Compound & Space group & Case & Theory & Result & observed \\
\hline
LaMg4Pd & Cmcm & - & r²SCAN & formation energy -0.34 eV per atom & - \\
wolframite-type zinc tungstate & - & - & HSE06 & computed band-gap energy 4.39 eV & - \\
m-zirconium oxide & - & - & perturbation theory (r2SCAN) & AMSET input high-frequency relative permittivity 4.9 & - \\
A15 Nb$_3$Ir & - & - & r²SCAN & B$_0$ 234 GPa & - \\
orthorhombic Fe$_5$Ni & Cmmm, orthorhombic & - & r²SCAN & B$_0$ 185 GPa & - \\
orthorhombic Y$_3$GaS$_6$ & Cmc2$_1$, orthorhombic & - & AMSET without the carriers' screening of phonons (r2SCAN's bands fitted to HSE06's, with spin-orbit coupling) & μ$_e$ (AMSET, 600 K) 6 cm²/Vs; peak n-type thermoelectric power factor S²σ at 600 K from AMSET 7.1 μW/(cm K²); S (AMSET, n$_e$ = 10¹⁹ cm⁻³, T = 600 K) -457 μV/K; peak n-type ZT at 600 K with an assumed lattice thermal conductivity 0.36; AMSET electron mobility along the second-best axis at 600 K 5 cm²/Vs; inverse electron lifetime due to polar phonons in the impurity-free crystal at 600 K 301.3 per ps & - \\
α-Ga2O3 & R-3c & wavelength: 589 & HSE06 with independent particles, at long wavelengths & n(0) (HSE06, IPA) 1.89; static birefringence Δn (HSE06, IPA) 0.025 & Ga2O3 (R-3c): refractive index 2.01 (film, 269 nm, at 633 nm, spectroscopic ellipsometry) \\
tetragonal iron(II) aluminate & I4$_1$/amd, tetragonal & - & r2SCAN+U & shear modulus μ 86 GPa; Young's modulus 227 GPa & FeAl2O4 (hercynite spinel, Fd-3m): shear modulus 84 GPa \\